## NbPtS4 in P-3m1, #164
LDA results
volume: 17.8 Å³/atom

## TiNbCo6 in P4/mmm, #123, (001) biaxial strain, ε = -0.75%
PBEsol results
volume: 11.1 Å³/atom

## fcc Ir in Fm-3m, #225
PBE results
volume: 14.4 Å³/atom
lab value: volume 14.15 Å³/atom (diffraction)

## Ba2ZrNbO6 in P4/mmm, #123
PBE results
volume: 14.6 Å³/atom

## SnSi11 in C222, #21, (001) biaxial strain, ε = +1.6%
SevenNet-0 (machine-learned potential) results
volume: 16.6 Å³/atom

## Ni3Zn3GaAs in Amm2, #38
PBEsol results
volume: 12.6 Å³/atom

## tetragonal La2CoO4 in I4/mmm, #139, -2% uniaxial strain parallel to [100]
PBE results
volume: 13.4 Å³/atom
lab value: unstrained La2CoO4 (Cmce): volume 13.50 Å³/atom (diffraction)

## Zr2TiSe6 in P-3m1, #164
LDA results
volume: 20.1 Å³/atom

## BiMnO3 in R3m, #160, (11-20) biaxial strain, ε = -2%
PBE results
volume: 12.6 Å³/atom

## WMo2 in Fmmm, #69, -1% uniaxial strain parallel to [001]
PBEsol results
volume: 15.4 Å³/atom

## TaMo3S8 in Pmm2, #25
r2SCAN+D3(BJ) results
volume: 18.2 Å³/atom

## CaAl2Si2-type BaCd2As2 in P-3m1, #164
PET-OMat-S (machine-learned potential) results
volume: 28.5 Å³/atom